Calculated properties

PbCdSSe(11-20) surface (R3m, no. 160), t_film = 10.6 Å
functional: rev-vdW-DF2
electron affinity χ: 3.84 eV

cubic ScN(001) surface, t_film = 6.8 Å
functional: r2SCAN+D3(BJ)
electron affinity χ: 3.07 eV

HgZn2Te3(11-20) surface (P3m1, no. 156), t_film = 4.4 Å
functional: HSE06@PBE
electron affinity χ: 3.04 eV

BP, (110)-oriented film, ~11 Å thick, outermost P replaced by N
functional: PBE
electron affinity χ: 4.60 eV

Cr2AsPS8, 2D form
functional: PBE
electron affinity χ: 5.40 eV

CuPt-ordered InAlP2(11-20) surface (R3m, no. 160), t_film = 8.0 Å
functional: PBEsol
electron affinity χ: 4.17 eV

Al2PSb(11-20) surface (R3m, no. 160), t_film = 8.3 Å
functional: PBE
electron affinity χ: 4.18 eV

GaBNSb(11-20) surface (R3m, no. 160), t_film = 3.5 Å
functional: LDA
electron affinity χ: 3.61 eV

zinc-blende GaP(110) surface, t_film = 3.8 Å
functional: PBEsol
electron affinity χ: 3.82 eV
experiment: electron affinity 3.74 eV ((110) face, photoemission ionisation energy less the band gap)

SrCd2PSb(11-20) surface (P3m1, no. 156), t_film = 9.0 Å
functional: PBEsol
electron affinity χ: 3.56 eV

CdZnSSe(11-20) surface (R3m, no. 160), t_film = 4.0 Å
functional: PBE
electron affinity χ: 3.44 eV

LiGaS2, (11-20) film, about 8 Å thick (on the ordered crystal's own axes), with Se for the outermost S
functional: PBE0@PBE
electron affinity χ: 3.32 eV

zinc-blende ZnS (F-43m), (110) surface, 3.8 Å film
functional: revPBE+D3
electron affinity χ: 3.16 eV
experiment: electron affinity 3.8 eV ((110) face, photoemission ionisation energy minus band gap)

beta-Sn3N4 (P63/m), (0001) surface, 6.9 Å film
functional: r²SCAN
electron affinity χ: 5.56 eV

r-BN, 2D form, 1 layer thick
functional: r2SCAN+rVV10
electron affinity χ: 0.86 eV
experiment: BN (cubic, F-43m): electron affinity -0.3 eV

SiCO4 (C2221), (110) surface, 9.0 Å film
functional: r²SCAN
electron affinity χ: 4.18 eV

WMoSe4 (Pmma), sheet, 3 layers
functional: LDA
electron affinity χ: 4.27 eV

InAlSb2(11-20) surface (R3m, no. 160), t_film = 9.1 Å
functional: PBEsol
electron affinity χ: 3.96 eV

ScInO3(11-20) surface (R3c, no. 161), t_film = 10.8 Å
functional: PBEsol
electron affinity χ: 4.50 eV

HfO2(001) surface (Pbca, no. 61), t_film = 5.1 Å
functional: LDA
electron affinity χ: 4.64 eV
experiment: HfO2 (phase not stated): electron affinity 2.5 eV

In2Ga2AlAs5(010) surface (Cm, no. 8), t_film = 8.2 Å
functional: LDA
electron affinity χ: 4.24 eV

CdHgSeTe (R3m), (11-20) surface, 8.9 Å film
functional: HSE06
electron affinity χ: 4.20 eV

In2AlP2Sb (Imm2), (100) surface, 6.3 Å film
functional: PBEsol
electron affinity χ: 4.78 eV

LiAsSe2(010) surface (Cc, no. 9), t_film = 8.1 Å
functional: r2SCAN+D3(BJ)
electron affinity χ: 4.62 eV

Al3PAs2(11-20) surface (P3m1, no. 156), t_film = 4.0 Å
functional: optB88-vdW
electron affinity χ: 3.89 eV

orthorhombic tridymite (SiO2) (C2221, no. 20), (110) surface, t_film = 13.2 Å
functional: PBEsol
electron affinity χ: 5.04 eV
experiment: SiO2 (amorphous): electron affinity 0.9 eV (298 K)

Cd3Br4Cl2 (P-1, no. 2), 2D form, 2-layer
functional: r2SCAN+D3(BJ)
electron affinity χ: 3.85 eV

Ga2TeS, 2D form
functional: HSE06@PBE
remark: doubtful
electron affinity χ: 4.27 eV

Ga5NP3As(100) surface (Imm2, no. 44), t_film = 7.5 Å
functional: optB88-vdW
electron affinity χ: 4.69 eV

α-quartz GeO2(0001) surface, t_film = 5.8 Å
functional: PBE0@PBE
electron affinity χ: 5.44 eV

wolframite-type ScTaO4(001) surface, t_film = 5.1 Å
functional: RPBE
electron affinity χ: 3.56 eV

BiS2 (C2/m), (001) surface, 22.0 Å film
functional: WC
electron affinity χ: 3.81 eV